## 2H-CuGaO2, -1.5% biaxial strain in the (0001) plane, other dimensions held
PBE results
remark: without LO-TO splitting
highest phonon wavenumber at q = 0 (without LO–TO splitting): 737 cm⁻¹
experiment: unstrained CuGaO2 (rhombohedral delafossite, R-3m): highest zone-centre phonon = 729 cm⁻¹ (Raman spectroscopy)

## MnFe3 (space group P4/mmm)
LDA results
near-Fermi-level density of states (DOS, window half-width ≈ 0.2 eV): 1.136 states/eV per atom
average electron speed at the Fermi level: 2.383 10⁵ m/s
near-EF spin polarization: 38.76 %
largest single-site spin moment (m_max): 2.161 μ_B

## bcc W
r²SCAN+rVV10 results
near-Fermi-level density of states (DOS, window half-width ≈ 0.2 eV): 0.391 states/eV per atom
average electron speed at the Fermi level: 8.549 10⁵ m/s

## cubic O3SrZr
PBE results
remark: doubtful
hole effective mass mh* harmonically averaged over directions: 1.311 mₑ

## B2Cd2O5 (space group P-1)
PBE results
calculated bandgap: 2.45 eV

## cubic perovskite BaO3Pb
PBEsol results
crystal density: 8.289 g/cm^3
average distance from each atom to its closest neighbor: 2.320 Å
unit cell dimension a: 4.284 Å
mean bond length between the Pb site and its 6 nearest neighbours: 2.142 Å
experiment: density = 8.3 g/cm³ (perovskite), a = 4.273 Å (cubic perovskite)

## O6Pb2SnZr (space group Imm2)
PET-OMAD-S (machine-learned potential) results
volume: 14.1 A^3/atom

## nickeline (AsNi) (space group P6_3/mmc), -1% biaxial strain in the (0001) plane
PBEsol results
strain perpendicular to the (0001) plane: 0.985 %

## HfO8Si2Zr (space group I-4m2), +1% uniaxial strain along [001]
PBE results
calculated bandgap: 4.66 eV

## HfS8W2Zr (space group C2/m)
r2SCAN results
mean bond length between the W site and its 6 nearest neighbours: 2.434 Å

## C2SiTa3 (space group P6_3/mmc)
PET-OMat-S (machine-learned potential) results
volume: 12.9 A^3/atom

## Cd6S3Se2Te (space group Cm), +1% uniaxial strain along [100], other dimensions held
PET-OMat-S (machine-learned potential) results
strain energy Es: 0.625 meV per atom
stress along the uniaxial loading direction (positive for tension): 0.696 GPa